Simulation summary

According to HSE06, CaS2C2N2 (space group #15) has a computed band gap of 4.63 eV.
Experimentally, Pt3MoSi4 (Pnma) has a volume of 14.63 Å³/atom (297 K, diffraction). According to a learned potential, at 300 K with vibrations, on a structure that the potential relaxed and DFT didn't, Pt3MoSi4 (space group #62) has a volume at 300 K with vibrations by a learned potential of 14.64 Å³ per atom.
Experiment gives TaS3 (orthorhombic, C2221) a band gap of 0.14 eV (Peierls (CDW) gap 2Δ, below the Peierls transition, resistivity). At the r²SCAN+rVV10 level, TaS3 (space group #12) shows a computed band gap of 0.00 eV.
At the r²SCAN level, SrTm2O4 (space group Pnma) shows a density of 8.31 g/cm³ and an energy above competing phases of -20 meV/atom.
At the r²SCAN+U level, double perovskite CrCa2SbO6 shows a volume of 11.5 Å³ per atom.
At the RPBE level, Mg23Ba6(100) surface (space group #225) shows an adsorption energy of N by RPBE of -0.97 eV.
According to HSE06, AlYO3 (space group #62) has a least vertical distance from the electrons' band to the next, near its edge, in HSE06, up to 5 eV of 0.14 eV.
At the r²SCAN+rVV10 level, Hg2La (space group #191) shows an energy of formation of -0.61 eV per atom.
At the r²SCAN level, Ir2Nd5(312) surface (space group #15) shows a surface energy of 0.98 J/m².
At the HSE06+D3 level, Bi3SbTe6 (space group R-3m) shows a computed least direct gap of 0.46 eV, a computed band gap with spin-orbit coupling of 0.11 eV, a density of 7.92 g/cm³ and an energy above competing phases of 2 meV/atom.
According to DD-r²SCANH with spin-orbit coupling, cubic Hf3N4 (space group I-43d) has an excess of the least direct gap over the band gap by DD-r2SCANH of 0.00 eV.
At the r²SCAN+U level, Ni4Li2Si4O13 (space group #2) shows a computed band gap of 3.79 eV.